{"compound": "monoclinic Pd₆AuSb₂", "space_group": "C2/m", "method": "r2SCAN", "cell length a [Å]": 8.789, "b-axis length [Å]": 4.080, "lattice constant c [Å]": 8.535}
{"compound": "ordered Mg₀.₅Cd₀.₅S", "system": "(010) slab, ~13 Å thick, outermost Mg replaced by Zn", "method": "PBEsol", "electron affinity χ [eV]": 5.2}
{"compound": "cubic BaZrO₃", "method": "HSE06", "longitudinal wave velocity of the polycrystalline aggregate [km s⁻¹]": 6.947, "transverse acoustic velocity vT in polycrystalline form [km s⁻¹]": 4.041, "Debye temperature from elastic wave velocities [K]": 544.5, "lab value": "Debye temperature 544 K (from elastic constants, ultrasonic pulse echo)"}
{"compound": "monoclinic KTlS", "space_group": "P2₁/m", "method": "SevenNet-0 (machine-learned potential)", "formation energy [eV per atom]": -0.8}
{"compound": "CoRhNi4Si6", "space_group": "I4/mmm", "method": "PBEsol", "remark": "doubtful: the cell and its end members may not have kept one structure", "excess enthalpy over a mechanical mixture of P4/mmm CoNi₂Si₃ and P4/mmm RhNi₂Si₃ [meV atom⁻¹]": 17.21}
{"compound": "Sc4NS", "space_group": "C2/m", "system": "C substituting for S, 1 in 6", "method": "MACE-MPA-0 (machine-learned potential)", "substitutional energy [eV]": 2.2}
{"compound": "Cu3V2O8", "space_group": "P21/c", "system": "P substituting for O (site 2 of 4), 1 in 16", "method": "PBEsol", "remark": "not the ground state", "density of electronic states g(E) within roughly 0.4 eV on either side of the Fermi level [states/eV per atom]": 0.350, "spin polarisation near the Fermi level [%]": -24.88, "M_tot per cell [μB]": 1.025, "maximum site-projected spin moment [μB]": 0.344}
{"compound": "CaMgS2", "space_group": "Cmcm", "system": "(001) surface, 16.4 Å film", "method": "PBEsol", "ionization potential (IP) [eV]": 5.1}
{"compound": "Ta3Mo3CN5", "space_group": "P2", "method": "OFR2", "remark": "doubtful: it includes the strain energy of another functional's geometry", "formation energy [eV per atom]": -0.9}
{"compound": "Ti3IrCo2", "space_group": "P4/mmm", "system": "neutral Ti vacancy (8-fold site), 24-atom cell", "method": "r2SCAN", "density of electronic states g(E) within roughly 0.4 eV on either side of the Fermi level [states/eV per atom]": 0.592, "spin polarisation near the Fermi level [%]": 44.53}
{"compound": "monoclinic Al₃N₂P", "space_group": "Cm", "system": "neutral point defect V_{Al} (site 2 of 6), pure-element reservoirs, 36-atom supercell", "method": "r2SCAN", "formation energy E_f [eV]": 4.8}
{"compound": "karrooite (MgTi₂O₅)", "system": "point defect Fe_{Mg}, 1 out of 6", "method": "r2SCAN", "M_tot per cell [μB]": 4, "maximum site-projected spin moment [μB]": 3.570}